LaAg5 (P6/mmm) by PET-OMat-S (machine-learned potential) (remark: without LO-TO splitting) → ω_max(Γ) 190 cm^-1
double perovskite MgLa2GeO6 by GW (G0W0 from HSE06) → calculated min. direct gap 6.975 eV
Ag2HgGeSe4 (I-4) by MACE-MPA-0 (machine-learned potential) → V/N 27.7 Å³ per atom
CaSn2Sb (P4/mmm), -4.5% biaxial strain in the (001) plane by HSE → V/N 26.1 Å³ per atom
cubic titanium(IV) sulfide (Fd-3m), -0.75% biaxial strain in the (110) plane by PET-MAD-S 1.6+D3(BJ) (machine-learned potential) → V/N 18.8 Å³ per atom; vs expt.: unstrained TiS2 (C2/m): volume = 39.12 Å³/atom (diffraction)
La2PtAgZn4 (Amm2) by GGA-PBEsol → density of states N(E) averaged over approximately EF ± 0.2 eV 0.566 states/eV per atom, GH 29.34 GPa, Young's modulus (Voigt–Reuss–Hill average) 79.04 GPa, Voigt-Reuss-Hill Poisson ratio ν_VRH 0.347, longitudinal wave speed cL in a polycrystal 3.736 km s⁻¹, vt (polycrystal) 1.810 km s⁻¹
BaSr2O3 (Cmcm) by GGA-PBEsol → ΔHf -2.67 eV per atom
CaPdAuZn (R3m), on the lattice of CaPdCuZn by WC → density of states N(E) averaged over approximately EF ± 0.2 eV 0.353 states/eV per atom, mean carrier speed at the Fermi energy 7.669 10⁵ m/s
β-TaNO (P21/c) by r²SCAN → V/N 10.7 Å³ per atom; vs expt.: volume = 10.76 Å³/atom (diffraction)
Ni3C (trinickel carbide) (R-3c), +2% uniaxial strain along [11-20] by HSE → calculated bandgap 0.00 eV
ordered KCl0.2I0.8 (Immm) by r²SCAN → mass per unit volume 2.928 g/cm^3, average nearest-neighbor distance 3.409 Å, length of lattice vector a 4.875 Å, unit cell dimension b 6.979 Å, c-axis length 24.62 Å, average of the 6 shortest interatomic distances from the K site 3.477 Å
Sc5Y3N8 (R-3m) by r²SCAN → mass per unit volume 4.975 g/cm^3, average nearest-neighbor distance 2.309 Å, length of lattice vector a 3.290 Å, c-axis length 64.46 Å, average of the 6 shortest interatomic distances from the Y site 2.386 Å
Zn2BC2 (I4/mmm) by optB86b-vdW → ΔHf 0.67 eV per atom
CaVPt2Sn (I-4m2) by HSE → minimum optical phonon frequency ω_min at the Γ point (imaginary modes negative) 78.33 cm^-1
ordered Ga0.5In0.5S0.5Se0.5 (R3m) by GGA-PBEsol → bulk modulus K 52 GPa
ordered In0.5Al0.25Ga0.25S (P1), on the lattice of In2AlGaSe4 by HSE → calculated bandgap 1.93 eV
In2AlBN4 (I-4) by r²SCAN → calculated min. direct gap 1.873 eV
SnSe2 (P-4m2) by PBEsol+D3(BJ) (remark: doubtful: the gap is so narrow that the bands may be crossed or inverted) → calculated min. direct gap 0.155 eV; vs expt.: SnSe2 (P-3m1): smallest direct gap = 1.62 eV (optical measurement)
SiGe4C (Cm) by r²SCAN → V/N 18.3 Å³ per atom
SrS2 (strontium disulfide) (I4/mcm) by GGA-PBEsol → minimum optical phonon frequency ω_min at the Γ point (imaginary modes negative) 44.58 cm^-1, lattice thermal conductivity at 300 K, averaged over x, y and z 4.256 W/mK, κL perpendicular to c at 300 K 4.312 W/mK, lattice thermal conductivity parallel to c (300 K) 4.143 W/mK, isotopically pure lattice thermal conductivity κ_pure at 300 K, averaged over x, y and z 4.278 W/mK
AgZn2GaS4 (I-42m) by r2SCAN+D4 → ΔHf -0.86 eV per atom
SnPb3Se2Te2 (Fmm2) by MACE-MPA-0 (machine-learned potential) → V/N 33.2 Å³ per atom
GaAlPN (P-4m2) by r²SCAN → single-crystal elastic constant C33 181.4 GPa, single-crystal elastic constant C44 97.30 GPa, Voigt-Reuss-Hill Poisson ratio ν_VRH 0.253, empirically predicted hardness HV 11.40 GPa, longitudinal wave speed cL in a polycrystal 7.659 km s⁻¹, vt (polycrystal) 4.406 km s⁻¹
MgTi5 (P-6m2) by r2SCAN+SOC → density of states N(E) averaged over approximately EF ± 0.2 eV 0.872 states/eV per atom
Y2LaInO (P4/mmm), on the lattice of Y2ScInO by r²SCAN → ρ0λ along c 20.12 10⁻¹⁶ Ω m²
zinc orthosilicate-III (Pnma), +1% biaxial strain in the (010) plane, other dimensions held by GGA-PBEsol → strain energy per atom 1.433 meV per atom, average of the two in-plane principal stresses (tension taken as positive) 1.833 GPa
SnTe (Pnma), at 3 GPa by r2SCAN+rVV10 → V/N 29.4 Å³ per atom; vs expt.: SnTe (Fm-3m) at ambient pressure: volume = 31.45 Å³/atom (diffraction)
CaMgZn2Al (I-4m2), +1.5% biaxial strain in the (001) plane, other dimensions held by DFT-LDA → calculated bandgap 0.00 eV
ordered Sb2Se2Te0.5S0.5 (P2/m) by vdW-DF2 → V/N 31.5 Å³ per atom
IrAgCu2 (P4/mmm) by GGA-PBEsol → V/N 13.4 Å³ per atom
Pb2MgSn2S5 (R-3m), on the lattice of Pb2CdSn2S5 by GGA-PBEsol → calculated bandgap 0.00 eV
ordered Ta2Si0.25Ge0.75 (P422) by HSE → bulk modulus K 223 GPa